Task: estimate the PET-MAD-S 1.6 (machine-learned potential) result for WMo3C4 (Imm2).
Answer: V/N 10 Å^3/atom

Task: estimate the PET-OMAD-S (machine-learned potential) result for NW (P6_3/mmc, No. 194).
Answer: V/N 10 Å^3/atom
Experiment gives NW (P-6m2) a volume of 10.23 Å³/atom (diffraction).

Q: What does MACE-MPA-0 (machine-learned potential) give for L10 TiGa (P4/mmm)?
A: The V/N is 16 Å^3/atom.

Q: What does PBE give for AgInCr2O8 (I-4) (-0.8% biaxial strain in the (001) plane) (remark: doubtful)?
A: The V/N is 12 Å^3/atom.

Q: What does PW91 give for HfO8Zr3 (P-4m2, No. 115) ((001) biaxial strain, ε = +1.5%)?
A: The V/N is 12 Å^3/atom.

Task: estimate the PBEsol result for SrPdCdCu (F-43m).
Answer: V/N 20 Å^3/atom

Task: estimate the PBEsol result for CoGe2Pd (P2_1, No. 4) ((001) biaxial strain, ε = -1%).
Answer: V/N 14 Å^3/atom

Task: estimate the r2SCAN result for Au3In4Sn2 (P-3m1) (P-3m1 order with 33% unlike pairs).
Answer: V/N 24 Å^3/atom